Simulation summary

Compound & Space group & Theory & Result & measured \\
\hline
monoclinic NaLu(CO$_3$)$_2$ & C2/c & PBE0 & computed direct gap E$_g$^dir 7.04 eV; mass density 4.40 g/cm³; energy relative to competing phases 7 meV/atom & - \\
triclinic Li$_4$Fe$_3$F$_{12}$ & P1 & r2SCAN+U & magnetic energy difference ΔE = E$_{other}$ − E$_{FM}$ (lowest-energy other order) -35 meV per magnetic atom & - \\
K2Cr3Cl2F6 & P21/c & r2SCAN+U & volume per atom 17.6 Å³/atom & volume = 17.41 Å³/atom (293 K, diffraction) \\
trigonal Y$_2$C$_{12}$Te$_3$ & P-3 & r2SCAN+rVV10 & net magnetic moment μ 0.00 μB per atom & - \\
Ruddlesden-Popper Ba$_4$Zr$_3$S$_{10}$ & I4/mmm & r2SCAN+rVV10 & computed band-gap energy 0.73 eV & - \\
hexagonal TiNiGe & P6$_3$/mmc & r2SCAN & rigidity modulus 81 GPa; modulus of elasticity 208 GPa & - \\
monoclinic PSI$_3$ & P2$_1$/m & r2SCAN+D4 & volume per atom 41.0 Å³/atom & - \\
orthorhombic NiBeB$_2$ & Amm2 & PBE & compression modulus 194 GPa & - \\